DFT results

With HSE06, we obtain for PtFrF₆ (R3̄m) ((0001) in-plane biaxial strain of +2%) (remark: doubtful: the cell isn't fully relaxed) an average volume per atom of 21.1 Å³ per atom. With r2SCAN, we obtain for Al₂In₃Sb₅ (R3m) an average volume per atom of 32.8 Å³ per atom. Calculations on Cu₅ZrSb (P4/mmm) with AM05 yield an average volume per atom of 15.8 Å³ per atom. Calculations on alpha-cristobalite SiO₂ ((001) in-plane biaxial strain of +0.5%) with r2SCAN yield an average volume per atom of 14.6 Å³ per atom. In the lab, unstrained SiO2 (P41212) shows a volume of 14.27 Å³/atom (diffraction).